Simulation summary

Task: estimate the HSE06 result for CrZr2O4(AsO4)2 [Pbcn, No. 60].
Answer: calculated E_gap 3.8 eV

Q: What does HSE06 give for SrCa14Eu(O2)16 [Cm, No. 8]?
A: The calculated E_gap is 2.1 eV.

Task: estimate the GW (G₀W₀@r2SCAN) result for c-boron nitride.
Answer: calculated E_gap 6.6 eV
Measurements on BN (F-43m) find a band gap of 6.4 eV (zincblende, 300 K, indirect).

Task: estimate the r2SCAN+D4 result for germanium monosulfide (GeS) [Pnma, No. 62].
Answer: calculated E_gap 0.8 eV
As measured, GeS (phase not stated) has a band gap of 1.65 eV (direct).

Q: What does HSE06 give for HfNH [Pnma, No. 62]?
A: The calculated E_gap is 1.9 eV.

Q: What does DD-RSH-CAM with spin-orbit coupling give for Li5Ag4AuSc6In4O20 [C2/m, No. 12]?
A: The calculated E_gap is 4.1 eV.

Q: What does r2SCAN+U give for Sr6Fe4O13 [Cmmm]?
A: The calculated E_gap is 0.9 eV.

Task: estimate the r2SCANh result for pyrite-type osmium ditelluride.
Answer: calculated E_gap 0.6 eV

Task: estimate the r2SCAN result for NaIrCdH6 [F-43m, No. 216].
Answer: calculated E_gap 1.0 eV

Q: What does r2SCAN give for ScTc [Pm-3m, No. 221]?
A: The calculated E_gap is 0.0 eV.

Q: What does r2SCAN give for TiTa3Co8Ga3Si [Pm-3m]?
A: The calculated E_gap is 0.0 eV.

Q: What does r2SCAN+rVV10 give for CuTaSe2 [P63mc]?
A: The calculated E_gap is 0.0 eV.

Q: What does r2SCAN+rVV10 give for GeAs2O7 [P1, No. 1]?
A: The calculated E_gap is 3.2 eV.

Task: estimate the r2SCAN+U result for La2MoO6 [C2/c, No. 15].
Answer: calculated E_gap 2.8 eV
In the lab, La2MoO6 (I-42m) shows a band gap of 3.65 eV (powder, absorption edge from reflection spectrum).

Q: What does HSE06 give for RbAl6Si2F27 [R32, No. 155]?
A: The calculated E_gap is 9.4 eV.

Task: estimate the r2SCAN+U result for Sr2IrVO6 [I4/m].
Answer: calculated E_gap 0.5 eV

Task: estimate the HSE06 result for Pb5Ta4O15 [P-3m1, No. 164].
Answer: calculated E_gap 4.0 eV

Task: estimate the HSE06 result for Na12BiNb3O16 [R3m, No. 160].
Answer: calculated E_gap 3.9 eV

Task: estimate the HSE06 result for lead dioxide (PbO2) [Pbca, No. 61].
Answer: calculated E_gap 0.0 eV
Measurements on PbO2 (β, P42/mnm) find an optical gap of 1.7 eV.

Task: estimate the HSE06 result for thallium metavanadate (TlVO3) [P2_1/m, No. 11].
Answer: calculated E_gap 2.9 eV

Task: estimate the r2SCAN0 result for Ca15AgO16 [C2/m, No. 12].
Answer: calculated E_gap 2.6 eV

Task: estimate the HSE06 result for Sr3Ta4O12F2 [R-3m, No. 166].
Answer: calculated E_gap 5.0 eV

Task: estimate the optB88-vdW result for FeSbSe [P21/c].
Answer: calculated E_gap 0.5 eV

Task: estimate the HSE06 result for Ga2ZrSe2S2 [P3m1].
Answer: calculated E_gap 1.3 eV